CsAsF6 (R-3): calculated and measured properties

Lattice constant a: calculated: r²SCAN 7.708 Å; LDA 7.415 Å; PBE 8.024 Å | measured: 7.723 Å (single crystal, single-crystal X-ray diffraction)
Lattice constant c: calculated: PBEsol 7.878 Å; PBE 8.13 Å; LDA 7.594 Å; r²SCAN 7.877 Å | measured: 8.05 Å (single crystal, single-crystal X-ray diffraction)